First-principles data

| Compound | Symmetry | Case | Method | Remark | Ionisation energy [eV] | measured |
|---|---|---|---|---|---|---|
| yttrium orthoaluminate | R-3c, rhombohedral | (11-20)-oriented surface, 8.0 Å film | HSE06@PBE | - | 7.65 | - |
| CdSnMoO6 | P312, trigonal | (11-20)-oriented surface, 10.7 Å film | revTPSS | - | 7.43 | - |
| GaAl2PAs2 | P3m1, trigonal | (11-20)-oriented surface, 5.9 Å film | HSE06@PBE | - | 5.76 | - |
| rock-salt CsCl | Fm-3m | (001) surface, 3.4 Å film | PBE+D3 | - | 5.15 | CsCl (Pm-3m): ionisation energy = 7.71 eV (photoelectric threshold) |
| rutile-type silica | - | (110)-oriented surface, 5.9 Å film | rVV10 | - | 8.23 | SiO2 (amorphous): ionisation energy = 9.4 eV |
| Bi3SbTe6 | - | neutral Te vacancy (site 5 of 6) in a sheet, 20-atom cell | PBE0@PBE | doubtful | 5.04 | - |
| 3R-tungsten disulfide | - | atomically thin sheet, 1 layer | r2SCAN+D3(BJ)-ATM | - | 5.93 | WS2 (R3m): ionisation energy = 5.74 eV (film, 1 layer) |
| Pb3SSeTe | I4mm | (110) surface, 9.3 Å film | GGA-PBE | - | 4.39 | - |
| B1 magnesium sulfide | - | (001)-oriented surface, 12.9 Å film | WC | - | 5.50 | - |
| LiO4I | I4_1/a, tetragonal | atomically thin sheet, 3 layers | PBE0@PBE | - | 10.38 | - |
| GaAlO3 | R-3, rhombohedral | (0001)-oriented surface, 13.3 Å film | HSE06@PBE | - | 7.93 | - |
| InGaSb2 | P3m1, trigonal | (11-20)-oriented surface, 4.5 Å film | GGA-PBE | - | 5.04 | - |